Compound, Symmetry, System, Method, Volume [Å³/atom], measured
NaRhF4, Pnna, -, r²SCAN, 13.4, -
NbV2O6, "P-1, no. 2", -, r2SCAN+U, 12.3, -
CuAuSe, P21/m, -, r2SCAN+rVV10, 18.7, -
La2NbAg, "P-1, no. 2", -, r²SCAN, 28.2, -
La3MoO6, P21/c, -, r²SCAN, 15.2, -
ZrNbMoS5, P1, -, r2SCAN+rVV10, 18.8, -
HgAsO3, "P-31m, no. 162", -, r2SCAN+rVV10, 15.6, -
SrBiRuO6, "P312, no. 149", -, HSE06, 14.8, -
Cu5GaO3S, "Cmc21, no. 36", -, r2SCAN+rVV10, 12.7, -
Ti3NiCu2, "P-3m1, no. 164", -, PBEsol, 13.7, -
SrNi4Si, Cmmm, -, r²SCAN, 14.2, -
U7N12, R-3, -, r²SCAN, 14.0, -
MnFeXeF8, "P2/m, no. 10", -, r2SCAN+rVV10, 17.2, -
CsCl-type TiTc, -, -, r²SCAN, 14.8, volume 15.04 Å³/atom (diffraction)
Sr2FeAuS4, "Pmc21, no. 26", -, r²SCAN, 26.0, -
Tb2Pt3Cr3Te6, "P-3m1, no. 164", -, r²SCAN, 24.4, -
silicon monoxide (SiO), "R-3, no. 148", -, r²SCAN, 14.9, -
Ba3IrO5, "P4bm, no. 100", -, r²SCAN, 18.3, -
Pt2SnVSe6, Pm, -, r2SCAN+rVV10, 21.5, -
GaSiO2, "C2, no. 5", -, r²SCAN, 15.4, -
Sc2Co3Ni5, "R-3m, no. 166", -, r²SCAN, 12.5, -
Cu5Si2S, "P21/m, no. 11", -, r²SCAN, 14.0, -
Zn3GeO5, "P21, no. 4", nonmagnetic calculation, r²SCAN, 13.0, -
Ni3MoO6, R3, -, r²SCAN, 10.1, -
Mo3Re2C4, "P63/mmc, no. 194", -, r²SCAN, 10.7, -
In3Ti2N5, Cmc21, -, r²SCAN, 15.2, -
Sm4EuNi3C, "Cmcm, no. 63", -, r²SCAN, 22.9, -
BaInAlSi, Cmcm, -, r²SCAN, 26.4, -
Cu2Pd3Te4, "P4mm, no. 99", -, r2SCAN+rVV10, 21.6, -
Sr2Y2Se5, "Cmcm, no. 63", -, r²SCAN, 29.0, -
TiWO5, I4/m, -, r2SCAN+rVV10, 12.9, -
CaMg3Zn2P4, "P-3m1, no. 164", -, r²SCAN, 19.1, -